1. MoSSe [P-6m2]: r2SCAN+rVV10 (remark: without LO-TO splitting) highest phonon wavenumber at q = 0 (without LO–TO splitting) 460 cm^-1 [experimental value: MoSSe (Janus 2H-type monolayer, P3m1): highest zone-centre phonon 441 cm⁻¹ (monolayer, 298 K, Raman)]
2. MnBi2S4, atomically thin sheet, +1% biaxial strain in its plane: WC theoretical bandgap energy 0.75 eV
3. VNbO4 [Cmmm], +1% biaxial strain in the (010) plane: PET-OMat-S (machine-learned potential) V/N 11.8 Å³/atom
4. LiMgP [Pnma, No. 62]: PET-OMAD-S (machine-learned potential) bulk elastic modulus 51 GPa
5. PbSnHgS3 [I4mm, No. 107]: GGA-PBEsol a-axis length 4.084 Å, lattice parameter c 16.88 Å, ρ_calc 7.345 g/cm^3, mean nearest-neighbour (NN) spacing 2.670 Å
6. ordered Sn1.5Ge1.5N4 [R-3m, No. 166]: PBE+D3(BJ) (remark: doubtful) mh* (harmonic average over directions) 1.152 m_0
7. Ti4TaGa4Al [C2/m, No. 12], +1% uniaxial strain along [001]: GGA-PBE d_max from Ti to its first coordination shell 2.880 Å, average lateral strain -0.293 %
8. ZrTi3Ge4Si4 [C2, No. 5]: GGA-PBEsol ΔEf -0.57 eV atom⁻¹
9. fluorite MgF2 [Fm-3m]: DFT-LDA (remark: without LO-TO splitting) highest phonon wavenumber at q = 0 (without LO–TO splitting) 412 cm^-1 [experimental value: MgF2 (rutile, P42/mnm): highest zone-centre phonon 511.2 cm⁻¹ (single crystal, 300 K, Raman spectroscopy)]
10. ordered InSe0.75S0.25 [P3m1, No. 156], P3m1 order with 0% unlike pairs: PBE+D3(BJ) energy measured from that of the P3m1 ordering with an unlike-pair fraction of 17% -0.299 meV per atom
11. glaucochroite (CaMnSiO4): r²SCAN magnetization M 0.00 Bohr magnetons per atom
12. Ti (titanium) [Im-3m, No. 229]: DFT-LDA V/N 15.8 Å³/atom [experimental value: volume 17.68 Å³/atom (298 K, diffraction)]
13. PtCo3GeS2 [R-3m, No. 166]: MACE-MPA-0 (machine-learned potential) Voigt–Reuss–Hill shear modulus 36.60 GPa, Hill-averaged Young's modulus 99.06 GPa, c11 151.3 GPa, c12 82.10 GPa, c13 96.35 GPa, c33 164.4 GPa
14. Sr3Co2S5Cl2 [I4/mmm, No. 139]: GGA-PBE (remark: doubtful: it includes the strain energy of another functional's geometry) ΔEf -1.29 eV atom⁻¹
15. Cs3ZnCl5 [I4/mcm, No. 140], -1.5% uniaxial strain along [110]: GGA-PBEsol a-axis length 9.063 Å, lattice parameter c 14.45 Å, ρ_calc 3.589 g/cm^3, mean nearest-neighbour (NN) spacing 2.777 Å, d_min(Zn–first shell) 2.254 Å, d_max from Zn to its first coordination shell 2.256 Å [experimental value: unstrained Cs3ZnCl5 (I4/mcm): a = 9.242, c = 14.493 Å (292 K, diffraction)]
16. Au5Sn [R32]: GGA-PBE density of electronic states g(E) within roughly 0.2 eV on either side of the Fermi level 0.270 states/eV per atom